[SOGGA] Ga7N2P4As [R3m] (remark: doubtful: it includes the strain energy of another functional's geometry): formation energy per atom = -0.21 eV/atom
[DFT-PBEsol] Ag6In [C2/m]: formation energy per atom = -0.04 eV/atom
[DFT-PBEsol] Sr2MnO2F2 [I4/mmm], on the lattice of Sr2CuO2F2: DOS near EF (about ±0.2 eV) = 0.353 states/eV per atom, spin polarization near the Fermi level = -70.13 %, max. atomic spin moment ms = 2.883 μB
[DFT-PBEsol] WSi [P4/nmm]: minimum optical phonon frequency ω_min at the Γ point (imaginary modes negative) = 171.4 cm-1
[MACE-MPA-0 (machine-learned potential)] Cu2AgZn [P4/mmm], on the lattice of Pd2AgZn (remark: without LO-TO splitting): highest-frequency Γ mode without LO–TO splitting = 151 cm-1
[DD-r2SCANH] BeZn3S4 [P-43m]: calculated energy band gap = 4.52 eV
[rVV10] MoWRh4Cu2 [Cmmm]: DOS near EF (about ±0.4 eV) = 0.571 states/eV per atom
[DFT-PBEsol] WMoIrPt [Pmmm]: mean atomic volume = 14.8 Å^3/atom
[DFT-HSE06] Sr2Bi2O2Se3 [C2/m]: mean Sr–neighbor distance (3 nearest neighbors) = 2.475 angstrom
[r2SCAN+D3(BJ)] HfSn2S6 [R-3]: formation energy per atom = -0.96 eV/atom
[DFT-r2SCAN] CaSn2Bi [P4/mmm]: DOS near EF (about ±0.2 eV) = 0.514 states/eV per atom
[DFT-r2SCAN] Cd2Mg2ZnSe5 [R3m]: density ρ = 4.585 g/cc, avg. NN distance rNN = 2.561 angstrom, lattice parameter a = 4.211 angstrom, lattice parameter c = 51.90 angstrom, average Mg-site bond length (4 nearest neighbors) = 2.574 angstrom
[PET-OMat-S (machine-learned potential)] Lu4SnC2P [P-6m2]: mean atomic volume = 19.6 Å^3/atom
[SevenNet-0 (machine-learned potential)] TaRu5Si4 [P4/mmm]: bulk elastic modulus = 271 GPa
[DFT (LDA)] ordered PbGe0.5Sn0.5 [P3m1]: calculated energy band gap = 0.00 eV
[DFT-HSE06] RuCuAl2 [Fm-3m]: formation energy per atom = -0.53 eV/atom
[DFT-r2SCAN] LaCo2B2 [I4/mmm]: DOS near EF (about ±0.2 eV) = 0.416 states/eV per atom, Drude ħω_p (rms average over x, y and z) = 3.818 eV, basal-plane Drude plasma energy ħω_p = 3.577 eV, intraband plasma frequency ωp (E ∥ c) = 4.261 eV, ρ × λ (directional average) = 14.76 10⁻¹⁶ Ω m², basal-plane ρλ = 16.54 10⁻¹⁶ Ω m²
[PET-OMat-S (machine-learned potential)] LiMnBr4 [I-4]: highest Gamma-point phonon wavenumber of the calculated cell = 324.6 cm-1
[DFT-PBEsol] Cs3SbF6 [R3]: c44 = 7.16 GPa, highest Gamma-point phonon wavenumber of the calculated cell = 444.0 cm-1, VRH Poisson's ratio = 0.354, vL (polycrystal) = 2.529 km/s, polycrystalline transverse sound velocity = 1.202 km/s, θD from the mean sound velocity = 140.8 K
[DFT-HSE06] ordered Mg0.75Hg0.25Te [P-43m]: mean atomic volume = 34.1 Å^3/atom
[DFT-PBEsol] CaZn7O8 [P3m1], +2.25% biaxial strain in the (10-10) plane (remark: without LO-TO splitting): highest-frequency Γ mode without LO–TO splitting = 536 cm-1
[DFT-r2SCAN] Ag2GaBO4 [I-4], -0.75% biaxial strain in the (001) plane: calculated energy band gap = 0.94 eV
[DFT-PBEsol] B2 RhGa (remark: without LO-TO splitting): highest-frequency Γ mode without LO–TO splitting = 193 cm-1
[WC] tellurium (Te) [R-3], at 1 GPa: mean atomic volume = 32.7 Å^3/atom [observed: Te (P3121) at ambient pressure: volume 34.00 Å³/atom (diffraction)]
[RS-DDH] K2PbS2O8 [R-3m]: calculated energy band gap = 7.58 eV
[DFT (LDA)] stannite-type Cu2ZnSiTe4: calculated energy band gap = 0.18 eV [observed: band gap 1.47 eV (stannite, 300 K, direct)]
[HSE12] HfPdZn2 [F-43m]: DOS near EF (about ±0.2 eV) = 0.270 states/eV per atom, average Fermi velocity = 6.658 10⁵ m/s, Hill shear modulus = 33.88 GPa, isotropic Young's modulus in the Voigt–Reuss–Hill (VRH) scheme = 93.71 GPa, c11 = 149.3 GPa, c12 = 125.4 GPa
[DFT-r2SCAN] TiVGe [P4/nmm]: ρλ figure of merit for c-axis transport = 20.39 10⁻¹⁶ Ω m²
[rigid-ion Morse (force field)] titania (TiO2) [P3221]: mean atomic volume = 19.2 Å^3/atom [observed: TiO2 (P42/mnm): volume 10.41 Å³/atom (diffraction)]
[LDA+U] Cs2CoCl6 [Fm-3m]: DOS near EF (about ±0.4 eV) = 1.646 states/eV per atom, spin polarization near the Fermi level = -9.58 %, max. atomic spin moment ms = 0.051 μB
[HSE06+D3] SnTeS4 [C2/m]: density ρ = 4.292 g/cc, avg. NN distance rNN = 2.578 angstrom, lattice parameter a = 13.75 angstrom, unit-cell parameter b = 3.705 angstrom, lattice parameter c = 6.444 angstrom, cell angle beta (conventional cell) = 118.0 degrees
[PET-OMat-S (machine-learned potential)] Ta3CrRu4 [Im-3m], on the lattice of V3CrRu4: minimum optical phonon frequency ω_min at the Γ point (imaginary modes negative) = 25.83 cm-1